DFT results

With r2SCAN, we obtain for Mg3Sc10N12 in R3 a V/N of 11.8 Å³ per atom. Calculations on TaNbO5 in I41md with r2SCAN yield a V/N of 13.8 Å³ per atom. Calculations on Co8OsO4(SO4)7 in Cmm2 with r2SCAN+U yield a V/N of 11.4 Å³ per atom. With r2SCAN, we obtain for Hf2GaAl in I41md a V/N of 18.8 Å³ per atom. With r2SCAN, we obtain for HgZr4N3 in P63/mmc (no spin) a V/N of 14.7 Å³ per atom. Calculations on tristrontium tungstate in P21/c with r2SCAN yield a V/N of 14.8 Å³ per atom. Calculations on Bi3SbS6 in P21/m with r2SCAN+D4 yield a V/N of 25.5 Å³ per atom. With r2SCAN, we obtain for Mg2IrSi in R3m a V/N of 17.0 Å³ per atom. With r2SCAN, we obtain for UZrC2 in R-3m a V/N of 14.3 Å³ per atom. With r2SCAN, we obtain for Zr2Ni3Pd6Sn in P63/mmc a V/N of 15.0 Å³ per atom. Calculations on Ag10AuTc(PO4)4 in I-4 with r2SCAN yield a V/N of 14.8 Å³ per atom. Calculations on Co4Ge3Sb6Se3 in R-3 with r2SCAN+rVV10 yield a V/N of 20.5 Å³ per atom. With r2SCAN+D4, we obtain for Ta5SeS2 in Pm a V/N of 19.2 Å³ per atom. With r2SCAN, we obtain for Be49C17N10 in F-43m a V/N of 6.7 Å³ per atom. Calculations on Hf4PbC3Bi in P2/m with r2SCAN yield a V/N of 18.1 Å³ per atom. Experimentally, Li4NH (I41/a) has a volume of 9.79 Å³/atom (293 K, diffraction). Calculations on lithium nitride hydride in I41/a with HSE06 yield a V/N of 9.5 Å³ per atom.